Computed values

O8 Si1 Ti2 Zr1 (#65) by HSE06 => volume 10.2 Å³ per atom
CaNi4Ga6 (P-6m2) by PBEsol => elastic Debye temperature 355.3 K
Li1 O3 Ru1(001) surface (#62), 10.0 Å thick film by r²SCAN+D3(BJ)-ATM => work function 5.81 eV
Co4 Cu1 Hg3 S8 (#166) by PET-OMat-S (machine-learned potential) (remark: doubtful: the cell and its end members may not have kept one structure) => energy of mixing from HgCoS2 and CuCoS2 in the R-3m structure 21.41 meV/atom
C1 Mg1 Sb1 Sc2 (#10), Cl incorporated on the C sublattice (Cl_C), 1 out of 6 by vdW-DF-C09 => density of states within about 0.4 eV of the Fermi level 0.620 states/eV per atom
chalcopyrite CuBS2, In incorporated on the B sublattice (In_B), 1 out of 8 by HSE06 => computed widest gap near the Fermi level 2.902 eV, computed gap between filled and empty levels 2.902 eV; vs experimental value: undoped CuBS2 (I-42d): band gap = 3.61 eV (powder, UV-Vis diffuse reflectance)
Cr1 Sn2 (#70) by PBEsol (remark: not the ground state) => magnetic moment 0.93 μB per atom
neodymium metaborate (NdB3O6) (#15) by HSE06 => magnetic moment 0.30 μB per atom
Au12 Cu1 Zn3 (#229) by PET-OMat-S (machine-learned potential) => shear modulus (Hill average) 18.85 GPa, Young's modulus (Hill average) 53.85 GPa, highest zone-centre vibration of the computed cell 139.1 cm⁻¹, energy of mixing from Au3Cu and Au3Zn in the Pm-3m structure -1.652 meV/atom, Poisson's ratio (Hill average) 0.429, longitudinal speed of sound in a polycrystal 3.068 km/s
zinc tantalate (ZnTa2O6) (#136), Ge incorporated on the O sublattice (Ge_O) (site 1 of 2), 1 out of 24 by SG4 => computed widest gap near the Fermi level 1.388 eV, computed gap between filled and empty levels 0.491 eV; vs experimental value: undoped ZnTa2O6 (Pbcn): band gap = 4.36 eV
TiTa2V3C3 (P3m1), Mn substituting for V (site 1 of 3), 1 in 12 by r2SCAN => substitution energy 0.67 eV
Al2 Ni3(100) surface (#43), 8.4 Å thick film by SOGGA => work function 4.78 eV
As1 Bi1 Ru1(001) surface (#14), 9.0 Å thick film by vdW-DF2 (remark: doubtful: it includes the strain energy of another functional's geometry) => surface energy 0.75 J/m²
Ba2 Lu2 O5 (#123) by ωB97X => computed widest gap near the Fermi level 8.238 eV, computed gap between filled and empty levels 8.238 eV
Mn2 O7 Sr3 (#139), neutral Mn vacancy (V_Mn), 48-atom supercell by CAM-B3LYP (remark: not the ground state; doubtful) => computed widest gap near the Fermi level 3.268 eV
scheelite SrWO4 (I41/a), Hf substituting for W, 25% Hf by r2SCAN (remark: doubtful: the cells may differ in a second way, such as a distortion that only some of them made, so their differences needn't come from the stated change) => largest spin moment on one atom 0.760 μB
Sc3CuZn3Si2 (P-62m), (10-10) surface, 16.6 Å film by HSE06 => work function 3.44 eV
Al5 Ba5 Si1 (#187) by r2SCAN => density of states within about 0.4 eV of the Fermi level 0.436 states/eV per atom
Al1 Ga1 P2 (#25), neutral Ga vacancy (V_Ga) (site 2 of 2), 48-site supercell, all Δμ = 0 relative to the elemental phases by PBEsol (remark: doubtful) => formation energy 4.58 eV
V8 W5 (#166), neutral W vacancy (Vac_W) (6-fold site), 52-atom supercell by PBEsol => density of states within about 0.4 eV of the Fermi level 0.969 states/eV per atom
Co2 Ni1 Pd2 (#160) by HSE06 (remark: doubtful: the run may have ended in a false, metastable or unconverged electronic or spin state) => magnetic moment 1.06 μB per atom
magnesium selenide (MgSe) (#8) by r²SCAN+rVV10 => electron effective mass 0.21 electron masses
Re2SSe3 (P-1), sheet, 3 layers by r²SCAN+D3(BJ) => computed band gap 1.29 eV
As1 Ni1 Zn1 (#216) by LDA => density of states within about 0.4 eV of the Fermi level 0.411 states/eV per atom
CaPdRhGe2 (I-4m2), neutral Rh vacancy, 25-atom cell, from the pure elements by PBEsol => formation energy 1.45 eV
Al1 Cu1 Ni1 Zr1 (#187), Hf incorporated on the Zr sublattice (Hf_Zr) (8-fold site), 1 out of 8 by r²SCAN+SOC => density of states within about 0.4 eV of the Fermi level 0.518 states/eV per atom
half-Heusler TiPtGe (F-43m), Mo substituting for Ge, 1 in 8 by HSE06 => substitution energy 4.60 eV
Co1 In1 Ni2 Sb1 (#187) by PBEsol => density of states within about 0.4 eV of the Fermi level 0.827 states/eV per atom
Ag2Sn2SiGeSe8 (C2) by LDA (remark: doubtful: it includes the strain energy of another functional's geometry) => formation energy -0.17 eV per atom
anorpiment (As2S3) (P-1), Br substituting for S (site 5 of 6), 1 in 24 by LDA => computed gap between filled and empty levels 0.303 eV
CaTl3 (Pm-3m) by HSE06 => density of states within about 0.2 eV of the Fermi level 0.485 states/eV per atom, mean Fermi velocity 10.16 10⁵ m/s
hP12-tungsten diboride (#194), Ir incorporated on the W sublattice (Ir_W), 1 out of 16 by vdW-DF-cx (remark: doubtful: it includes the strain energy of another functional's geometry) => substitution energy 1.75 eV